Computed values

Experiment gives Te2 W1 (Pmn21) a work function of 4.9 eV ((001) face, laser ARPES). When an isolated sheet of orthorhombic Te2 W1 (space group Pmn2_1, orthorhombic) (2 layers thick) is calculated with DFT (PBE), the work function is 4.36 eV. We ran DFT (PBE) on trigonal Al1 As3 Ga2 In3 P3 (space group P31m, trigonal) and found that its volume is 25.0 Å³/atom. We ran PW91 on rhombohedral Al1 As1 In1 Sb1 (space group R3m, rhombohedral) and found that its density of states within about 0.4 eV of the Fermi level is 0.438 states/eV per atom. We ran DFT (PBE) on a neutral Bi vacancy in a sheet of Bi2Se3 (35-atom cell) (remark: doubtful: the moment doesn't fit the electron count, so bands are partly filled on this k-mesh) and found that its net spin moment of the cell is 2.39 μB and its largest spin moment on one atom is 0.102 μB. We ran SevenNet-l3i5 (machine-learned potential) on orthorhombic Bi3 Mg2 O12 Sb1 (space group Cmm2, orthorhombic) and found that its transverse speed of sound in a polycrystal is 2.882 km/s and its elastic Debye temperature is 407.6 K. When monoclinic As2 Hf2 Mn1 (space group Cm, monoclinic) is calculated with DFT-LDA (remark: doubtful: it includes the strain energy of another functional's geometry), the formation energy is -0.70 eV/atom. When a (100) slab of monoclinic Cu3 Mn2 (space group C2/m, monoclinic) (d_slab = 11.0 Å) is calculated with DFT (PBEsol), the work function is 4.13 eV. When a (110) slab of cubic Li1 Mg2 Pt1 (space group Fm-3m, cubic) (d_slab = 11.3 Å) is calculated with r2SCAN meta-GGA (remark: doubtful: it includes the strain energy of another functional's geometry), the surface energy is 1.08 J/m2. We ran PBE+D3(BJ) on an isolated sheet of rhombohedral Nb1 S1 Te1 (space group R3m, rhombohedral) (thickness 1 layer) (remark: doubtful) and found that its work function is 5.17 eV. We ran WC on a Se atom occupying an I lattice site (Se(I)) (site 1 of 3) in trigonal ordered AgBr0.25I0.75 (space group P3m1, trigonal) (1 in every 12 substituted) and found that its theoretical widest gap near the Fermi level is 1.142 eV and its theoretical gap between filled and empty levels is 0.000 eV. We ran DFT (PBEsol) on TiTaRu2 (space group P4/mmm) and found that its formation energy is -0.52 eV/atom. When a P atom occupying a S lattice site (P(S)) in monoclinic Pt3 S2 Se4 (space group C2/m, monoclinic) (1 in every 6 substituted) is calculated with PBE+D3(BJ) (remark: doubtful: the average over energy may be far from the value at the Fermi level itself, and can even change the other way), the density of states within about 0.4 eV of the Fermi level is 0.207 states/eV per atom.